Crystal & Symmetry & System & Theory & Remark & Result & experiment \\
\hline
YSbO2S & P3m1 & - & GGA-PBEsol & - & mean electron effective mass 0.52 m_e & - \\
antiperovskite Er$_{3}$InN & - & - & HSE & - & theoretical band gap 0.00 eV & - \\
C$_{4}$HfMo$_{2}$V & No. 139 & - & r²SCAN & - & density of states within about 0.2 eV of the Fermi level 0.516 states/eV per atom & - \\
B$_{2}$NP & No. 115 & +2% uniaxial strain along [001], other dimensions held & r²SCAN+D4 & - & energy relative to the unstrained cell 5.390 meV/atom; uniaxial stress, positive in tension 10.32 GPa & - \\
ZrRhP & F-43m & - & r²SCAN & - & volume 17.6 Å³/atom & - \\
AgSn2 & I4/mcm & - & DFT-LDA & - & density of states within about 0.2 eV of the Fermi level 0.395 states/eV per atom & - \\
Cl$_{4}$GeNa$_{2}$ & No. 65 & - & DFT-LDA & - & hole mass (harmonic mean over directions) 1.624 m_e; shear modulus (Hill average) 12.06 GPa; Young's modulus (Hill average) 30.47 GPa; highest zone-centre vibration of the computed cell 236.2 cm⁻¹; Poisson's ratio (Hill average) 0.264; longitudinal speed of sound in a polycrystal 3.743 km/s & - \\
Rb$_{2}$SnTe$_{4}$Zn & No. 121 & - & r²SCAN+D3(BJ)-ATM & - & volume 35.0 Å³/atom & - \\
Ag$_{2}$S$_{4}$TiZn & No. 82 & - & GGA-PBEsol & - & elastic Debye temperature 215.4 K & - \\
CrF$_{6}$Hg & No. 148 & - & r²SCAN & - & formation energy -2.32 eV/atom & - \\
Y6AlGaN2 & Fm-3m & +6.75% shear strain between [110] and [001] & GGA-PBEsol & - & lowest optical phonon at the zone centre (negative if imaginary) 39.36 cm⁻¹ & - \\
Cr$_{2}$Hf$_{6}$In$_{3}$Nb & No. 65 & - & HSE & - & theoretical band gap 0.00 eV & - \\
O$_{12}$Sc$_{5}$WY & No. 1 & +2% biaxial strain in the (001) plane & DD-r²SCANH & - & theoretical smallest direct gap 5.443 eV & - \\
GeSi$_{4}$Sn & No. 8 & - & DFT-LDA & - & mean electron effective mass 0.25 m_e & - \\
Al$_{2}$CoMo & No. 123 & - & RPA@PBEsol & not the ground state; doubtful: it includes the strain energy of another functional's geometry & formation energy -0.18 eV/atom & - \\
Ti3Mo3Ge2Si & P-62m & +2% uniaxial strain along [0001] & PET-MAD-S 1.6 (machine-learned potential) & - & lowest optical phonon at the zone centre (negative if imaginary) 111.2 cm⁻¹ & - \\
BaGeHIn & No. 156 & - & GGA-PBEsol & - & mean electron effective mass 0.07 m_e & - \\
Cu$_{2}$MnSe$_{3}$SnTe & No. 8 & - & HSE & - & net magnetic moment 0.62 μB/atom & - \\
BiCLaNi$_{2}$ & No. 63 & - & HSE & - & formation energy -0.20 eV/atom & - \\
Si2Al & P4/mmm & on the lattice of Ga2Al & SOGGA & doubtful & mean Fermi velocity 11.03 10⁵ m/s & - \\
GeMo$_{2}$Si & No. 38 & - & PET-OMAD-S (machine-learned potential) & - & lowest optical phonon at the zone centre (negative if imaginary) 156.5 cm⁻¹ & - \\
gadolinium pyrosilicate & No. 12 & +0.75% biaxial strain in the (100) plane & rigid-ion Morse (force field) & - & volume 13.7 Å³/atom & unstrained Gd2Si2O7 (P-1): volume = 12.29 Å³/atom (diffraction) \\
hexagonal Al$_{4}$C$_{4}$Si & - & +3% uniaxial strain along [1-100] & GGA-PBEsol & - & energy relative to the unstrained cell 9.568 meV/atom; uniaxial stress, positive in tension 9.003 GPa & - \\
Ga$_{3}$Ge$_{3}$S$_{2}$Sb$_{3}$Se & No. 157 & +1% uniaxial strain along [11-20] & r²SCAN+D3(BJ) & - & energy relative to the unstrained cell 0.667 meV/atom; uniaxial stress, positive in tension 0.808 GPa & - \\
GeO$_{8}$TiZr$_{2}$ & No. 82 & - & r²SCAN & - & lowest optical phonon at the zone centre (negative if imaginary) 153.9 cm⁻¹; mean lattice thermal conductivity at 300 K 6.095 W/(m K); lattice thermal conductivity across the c axis at 300 K 6.947 W/(m K); mean lattice thermal conductivity at 300 K with a single isotope of each element 6.127 W/(m K) & - \\
Ba2Fe2Rh2BiAs3 & C2 & - & MACE-MPA-0 (machine-learned potential) & doubtful: it relaxed to a cell whose proportions differ from the given one's by over 8% & bulk modulus 58 GPa & - \\
SSeSr$_{2}$ & No. 166 & - & r²SCAN & - & volume 29.2 Å³/atom & - \\
Al$_{2}$Mn$_{3}$Zr & No. 123 & - & LDA (VWN) & doubtful: the result may owe much to the strain of another method's geometry & net magnetic moment 1.20 μB/atom & - \\
C$_{6}$K$_{2}$N$_{6}$OsZn & No. 225 & - & GGA-PBEsol & - & volume 18.3 Å³/atom & - \\
AuCuGeHgS$_{4}$ & No. 82 & - & PET-OMAD-S (machine-learned potential) & - & volume 20.7 Å³/atom & - \\
SbSe & No. 164 & on the lattice of SbS & r²SCAN+D3(BJ) & - & lowest optical phonon at the zone centre (negative if imaginary) 23.91 cm⁻¹ & - \\
GaB2 & P6/mmm & on the lattice of AlB2 & HSE & - & density of states within about 0.2 eV of the Fermi level 0.112 states/eV per atom & - \\